Crystal; Space group; Case; Functional; Remark; Result; lab value
hexagonal In4Pd2Sc3; P-6; -; DFT (PBEsol); without LO-TO splitting; highest-frequency Γ mode without LO–TO splitting 219 cm⁻¹; -
tetragonal Al8NiCoRh6; I4/mmm; -; r2SCAN+rVV10; -; DOS within ~0.4 eV of EF 0.353 states/eV per atom; -
GaMo2C MAX phase; -; uniaxial strain ε = +0.75% along [11-20]; DFT (r2SCAN); -; "c 13.01 angstrom; mass per unit volume 8.529 g/cm³; nearest-neighbor distance averaged over all atoms 2.272 angstrom; minimum first-shell distance around Ga 2.747 angstrom; maximum distance from Ga to its first-shell neighbors 3.086 angstrom; mean transverse normal strain -0.210 %"; unstrained GaMo2C (P63/mmc): a = 3.01, c = 13.18 Å (powder), density = 8.79 g/cm³ (theoretical density from lattice parameters)
tetragonal W5Ta4Al; P4/mmm; -; DFT (r2SCAN); -; volume per atom 16.6 Å3/atom; -
Ti5Ni6Cu; Immm; -; BEEF-vdW; -; calculated band-gap energy 0.00 eV; -
RbTlAg2Te2; Pmma; P2/m order with 50% unlike pairs; hybrid DFT (HSE06); doubtful: a label or description may not fit the structure that was computed; relative energy vs. the P-3m1 ordering with 25% heteroatomic pairs 9.377 meV/atom; -
trigonal Mo2Ta2CN3; P3m1; uniaxial strain ε = +0.5% along [0001]; DFT (PBEsol); -; "DOS within ~0.2 eV of EF 0.317 states/eV per atom; ΔE vs. the undeformed cell 0.556 meV/atom; uniaxial stress (+ tensile, − compressive) 3.599 GPa"; -
orthorhombic Sn3NiMn2; Cmmm; -; PET-OMat-S (machine-learned potential); -; wavenumber of the lowest-lying optical phonon at the Brillouin zone centre (negative if imaginary) 84.06 cm⁻¹; -
L10 FeNi; P4/mmm; -; HISS; -; net spin moment 1.85 μB/atom; Fe0.5Ni0.5 (alloy, Fm-3m): saturation moment per atom = 1.56 μB (single crystal, 300 K, disordered, volume magnetization)
monoclinic SbB3P3As; Cm; at the lattice parameters of AlB3P3As; GFN1-xTB (tight binding); -; DOS within ~0.2 eV of EF 0.190 states/eV per atom; -
Mn2AlSi; I4/mmm; spins alternating (100) planes; DFT (PBEsol); -; volume per atom 12.0 Å3/atom; -
Au6CuAl2; C2/m; +3.6% biaxial strain in the (001) plane; DFT (r2SCAN); -; DOS within ~0.2 eV of EF 0.288 states/eV per atom; -
K2PbCl4; C2/m; -1.6% biaxial strain in the (001) plane; PET-OMAD-S (machine-learned potential); -; volume per atom 30.1 Å3/atom; -
Mg6SnAl; P4/mmm; on the lattice of Mg6GaAl; SevenNet-l3i5 (machine-learned potential); -; "second-order elastic constant C44 6.97 GPa; Poisson's ratio (Voigt–Reuss–Hill average) 0.415; polycrystalline longitudinal sound velocity 4.686 km/s; isotropic aggregate VS 1.785 km/s; Debye temperature from elastic wave velocities 219.1 K"; -
trigonal Zr2O; P-3m1; -; SevenNet-l3i5 (machine-learned potential); doubtful: it relaxed to a cell whose proportions differ from the given one's by over 8%; E_form -1.72 eV per atom; -
orthorhombic CoTa2B2; Immm; -; DFT (PBEsol); -; DOS within ~0.2 eV of EF 0.542 states/eV per atom; -
tetragonal CuRhSrGe2; I-4m2; -; MACE-MPA-0 (machine-learned potential); -; E_form -0.51 eV per atom; -
triclinic C8H12N4; P-1; under 1 GPa; PET-OMAD-S+D3(BJ) (machine-learned potential); -; volume per atom 8.3 Å3/atom; C8H12N4 (P-1) at ambient pressure: volume = 9.86 Å³/atom (183 K, diffraction)
monoclinic Ag2Te2Se; C2/m; (001) biaxial strain, ε∥ = -4.5%, ε⊥ = 0; DFT (r2SCAN); doubtful; ΔE vs. the undeformed cell 41.17 meV/atom; -
rhombohedral Cd7STe6; R3m; +0.5% (0001) biaxial strain; DFT (PBEsol); -; "ΔE vs. the undeformed cell 0.257 meV/atom; half-trace of the in-plane stress tensor (compression negative) 0.364 GPa"; -
tetragonal UNI; P4/nmm; -; DFT-LDA; -; largest atomic spin magnetic moment 1.746 Bohr magnetons; -
monoclinic SnGeSi4N8; Pm; -; PET-MAD-S 1.6+D3(BJ) (machine-learned potential); -; Debye temperature from elastic wave velocities 677.7 K; -
AgGaTe2; P-4m2; -; PET-OMat-S (machine-learned potential); -; "second-order elastic constant C44 22.29 GPa; Poisson's ratio (Voigt–Reuss–Hill average) 0.324; polycrystalline longitudinal sound velocity 3.285 km/s; isotropic aggregate VS 1.675 km/s; Debye temperature from elastic wave velocities 176.4 K"; "AgGaTe2 (I-42d): longitudinal speed of sound = 2.99 km/s; AgGaTe2 (chalcopyrite, I-42d): Debye temperature = 212 K"
triclinic C12H16NiO2S8; P-1; under 2 GPa; OFR2; doubtful; electron band mass 2.12 m_0; -